monoclinic AgAlCl2Br2 (#8); PET-OMAD-S+D3(BJ) (machine-learned potential) (remark: without LO-TO splitting); top zone-centre optical mode 389 cm-1
alpha-tin monoxide; DFT (LDA) (remark: without LO-TO splitting); top zone-centre optical mode 473 cm-1
wurtzite zinc oxide (#186); DFT-PBE (remark: without LO-TO splitting); top zone-centre optical mode 511 cm-1; vs measured: highest zone-centre phonon = 551.7 cm⁻¹ (single crystal, 10 K, inelastic neutron scattering)
orthorhombic lead metastannate (#38), +0.75% biaxial strain in the (010) plane; DFT-PBE (remark: without LO-TO splitting); top zone-centre optical mode 595 cm-1
orthorhombic WVO4 (#65); MACE-MPA-0 (machine-learned potential) (remark: doubtful: it relaxed to a cell whose proportions differ from the given one's by over 8%; without LO-TO splitting); top zone-centre optical mode 786 cm-1
orthorhombic YGa2N3 (#71); MACE-MPA-0 (machine-learned potential) (remark: without LO-TO splitting); top zone-centre optical mode 540 cm-1
Cu2O (Pn-3m), +1.2% biaxial strain in the (111) plane; DFT-PBE (remark: without LO-TO splitting); top zone-centre optical mode 608 cm-1; vs measured: unstrained Cu2O (cuprite, Pn-3m): highest zone-centre phonon = 605 cm⁻¹ (single crystal, infrared reflectance with Kramers-Kronig transformation)
trigonal Ga6P3As2Sb (#156); GFN1-xTB (tight binding) (remark: without LO-TO splitting); top zone-centre optical mode 341 cm-1
ZnSiN2 (P3m1), +1.5% biaxial strain in the (0001) plane; DFT-PBE (remark: without LO-TO splitting); top zone-centre optical mode 969 cm-1
tetragonal Pb2FeHgO4 (#123); PET-OMat-S (machine-learned potential) (remark: without LO-TO splitting); top zone-centre optical mode 599 cm-1
Ruddlesden-Popper barium orthoplumbate (#139), +3.6% shear strain between [001] and [110]; DFT-PBE (remark: without LO-TO splitting); top zone-centre optical mode 519 cm-1
Mg4Sb2O (I4/mmm); SevenNet-l3i5 (machine-learned potential) (remark: without LO-TO splitting); top zone-centre optical mode 494 cm-1
rhombohedral CoPtNi2 (#166); EAM (force field) (remark: without LO-TO splitting); top zone-centre optical mode 298 cm-1
CuAuBrI (Pmm2); DFT-PBEsol (remark: without LO-TO splitting); top zone-centre optical mode 154 cm-1
HfS2 (I41/amd); DFT-PBE (remark: without LO-TO splitting); top zone-centre optical mode 330 cm-1; vs measured: HfS2 (P-3m1): highest zone-centre phonon = 338 cm⁻¹ (Raman at room temperature)
zinc blende gallium phosphide (#216), +2.4% biaxial strain in the (001) plane; DFT-PBE (remark: without LO-TO splitting); top zone-centre optical mode 333 cm-1; vs measured: unstrained GaP (zinc blende, F-43m): highest zone-centre phonon = 367.3 cm⁻¹ (300 K, Raman scattering)
trigonal WMoN2 (#156); PET-OMAD-S (machine-learned potential) (remark: without LO-TO splitting); top zone-centre optical mode 743 cm-1
rhombohedral NiCuAl5 (#160); EAM (force field) (remark: without LO-TO splitting); top zone-centre optical mode 292 cm-1
InAlSb2 (R3m), -3% uniaxial strain along [0001]; SevenNet-0+D3(BJ) (machine-learned potential) (remark: without LO-TO splitting); top zone-centre optical mode 293 cm-1
tetragonal AgNdO2 (#141); MACE-MPA-0 (machine-learned potential) (remark: without LO-TO splitting); top zone-centre optical mode 350 cm-1
cubic IrCu3 (#225); DFT-PBE (remark: without LO-TO splitting); top zone-centre optical mode 212 cm-1
Cs2HfI6 (Fm-3m), +3% biaxial strain in the (110) plane; DFT-PBEsol (remark: without LO-TO splitting); top zone-centre optical mode 153 cm-1
monoclinic InGaAl2O6 (#8), -3% biaxial strain in the (010) plane; SevenNet-0 (machine-learned potential) (remark: without LO-TO splitting); top zone-centre optical mode 805 cm-1
hexagonal molybdenum mononitride (#194), +1% biaxial strain in the (0001) plane; MACE-MPA-0 (machine-learned potential) (remark: without LO-TO splitting); top zone-centre optical mode 613 cm-1
Ba3Ti2SnO9 (Cmmm); rigid-ion Morse (force field) (remark: without LO-TO splitting); top zone-centre optical mode 696 cm-1
tetragonal Hf2Zr2NbN5 (#139); PET-OMat-S (machine-learned potential) (remark: without LO-TO splitting); top zone-centre optical mode 554 cm-1
InAlPSb (P3m1); PBE+D3(BJ) (remark: without LO-TO splitting); top zone-centre optical mode 411 cm-1
trigonal GeSSe (#156); PBE+D3(BJ) (remark: without LO-TO splitting); top zone-centre optical mode 350 cm-1
rhombohedral magnesium hafnate (#160); DFT (r2SCAN) (remark: without LO-TO splitting); top zone-centre optical mode 703 cm-1
W2SSeTe2 (P3m1); DFT (LDA) (remark: without LO-TO splitting); top zone-centre optical mode 396 cm-1
orthorhombic LiZrNbCo (#25); SevenNet-l3i5 (machine-learned potential) (remark: doubtful: it relaxed to a cell whose proportions differ from the given one's by over 8%; without LO-TO splitting); top zone-centre optical mode 531 cm-1
trigonal lanthanum aluminate (#156); PBE+D3(BJ) (remark: without LO-TO splitting); top zone-centre optical mode 718 cm-1